[GGA-PBEsol] Nd2NiSi3 (P-6m2): magnetic moment = 1.10 μB/atom
[r2SCAN0] cadmium manganite (I41/a, no. 88) (remark: not the ground state): largest spin moment on one atom = 3.834 μB
[revPBE] GaBP2 (P-4m2, no. 115): elastic constant C33 = 205.3 GPa, elastic constant C44 = 91.06 GPa
[PBE+U] Ca3CrNiO6 (C2/c, no. 15): formation energy = -2.55 eV/atom
[PET-OMat-S (machine-learned potential)] ordered Ge0.5Si2.5N4 (I-4, no. 82), +1.5% biaxial strain in the (100) plane: energy relative to the unstrained cell = 5.216 meV/atom, mean in-plane stress, positive in tension = 5.420 GPa
[PBE0@PBE] K2SeBr6 (Fm-3m): calculated smallest direct gap = 3.441 eV
[SCAN] ordered Sn0.3Ge0.3Si0.4 (Imm2, no. 44) (remark: doubtful: it includes the strain energy of another functional's geometry): formation energy = 0.14 eV/atom
[GGA-PBEsol] lanthanum niobate (I41/a, no. 88), -3% biaxial strain in the (001) plane (remark: doubtful): energy relative to the unstrained cell = 21.15 meV/atom
[GGA-PBE] Co3NiSi8 (Pm-3m, no. 221), -4.5% biaxial strain in the (110) plane, other dimensions held (remark: doubtful): density of states within about 0.4 eV of the Fermi level = 0.264 states/eV per atom
[GGA-PBE] hafnium nitride (P63/mmc, no. 194), -1.2% uniaxial strain along [0001]: volume = 11.6 Å³/atom [experiment: unstrained HfN (Fm-3m): volume = 11.53 Å³/atom (diffraction)]
[WC] ordered Sn0.25Si0.75O2 (Fmm2, no. 42), at 2 GPa: electron effective mass = 3.40 m_e
[GGA-PBEsol] zincblende cadmium selenide: volume = 28.2 Å³/atom [experiment: CdSe (P63mc): volume = 28.05 Å³/atom (diffraction)]
[GGA-PBEsol] ordered InGa0.5Al0.5O3 (P-6m2, no. 187) (remark: doubtful): hole mass (harmonic mean over directions) = 1.769 m_e
[GGA-PBEsol] CaYPS (P4/mmm, no. 123), -2.4% biaxial strain in the (100) plane: volume = 21.4 Å³/atom
[GGA-PBEsol] Be3Mn (Pm-3m): calculated band gap = 0.00 eV
[PET-OMAD-S (machine-learned potential)] AgCuAl (R3m, no. 160) (remark: without LO-TO splitting): highest zone-center phonon = 302 cm-1
[vdW-DF] hcp indium: volume = 31.8 Å³/atom [experiment: In (I4/mmm): volume = 26.02 Å³/atom (diffraction)]
[r2SCAN meta-GGA] Mg4Ir10CoNiB4 (P4/m, no. 83): density of states within about 0.4 eV of the Fermi level = 0.418 states/eV per atom, spin polarisation near the Fermi level = -19.13 %, largest spin moment on one atom = 2.238 μB
[DFT-LDA] Li2AuGa (F-43m, no. 216), at 5 GPa: volume = 13.3 Å³/atom [experiment: Li2AuGa (F-43m) at ambient pressure: volume = 14.81 Å³/atom (diffraction)]
[GGA-PBEsol] B2 MgAg (Pm-3m, no. 221), at 8 GPa: volume = 16.2 Å³/atom [experiment: MgAg (Pm-3m) at ambient pressure: volume = 17.64 Å³/atom (diffraction)]
[DFT-LDA] InGa2As3 (Imm2, no. 44), at 0.5 GPa: volume = 24.0 Å³/atom
[WC] Co4Pd3Ni (Amm2, no. 38), -3% biaxial strain in the (001) plane: density of states within about 0.2 eV of the Fermi level = 0.955 states/eV per atom, spin polarisation near the Fermi level = -70.47 %, largest spin moment on one atom = 1.808 μB
[r2SCAN meta-GGA] Ni7Al2Si2 (P-6m2, no. 187): density of states within about 0.4 eV of the Fermi level = 0.468 states/eV per atom
[DFT-LDA] GeSi5C6 (P3m1, no. 156): electron effective mass = 0.47 m_e
[GGA-PBE] HfNbTi2Si4 (Pmmm, no. 47), at 7.5 GPa: density of states within about 0.2 eV of the Fermi level = 0.536 states/eV per atom
[HSE06@PBE] w-BN (P63mc), -1% biaxial strain in the (11-20) plane: calculated band gap = 6.52 eV [experiment: unstrained BN (phase not stated): band gap = 6.0 eV]
[GGA-PBEsol] VNbO4 (Cmmm), +3.6% biaxial strain in the (001) plane: volume = 11.2 Å³/atom
[PET-OMat-S+D3(BJ) (machine-learned potential)] Pd3Nb2Te8 (Pbam, no. 55): lowest optical phonon at the zone centre (negative if imaginary) = 28.31 cm⁻¹
[GGA-PBE] ScCo6Ge6 (P6/mmm, no. 191): formation energy = -0.35 eV/atom
[r2SCAN meta-GGA] Ga3NAs2 (Imm2): volume = 18.3 Å³/atom
[GGA-PBEsol] FeNiB2 (Imma, no. 74), +3% biaxial strain in the (001) plane: lattice constant a = 2.993 Å, lattice constant b = 3.031 Å, lattice constant c = 14.22 Å, density = 7.014 g/cm³, mean distance to the nearest neighbour = 1.925 Å, shortest distance from B to its first shell of neighbours = 1.800 Å
[MACE-MPA-0 (machine-learned potential)] HfNbAlC (P-6m2), P-6m2 order with 33% unlike pairs: bulk modulus = 150 GPa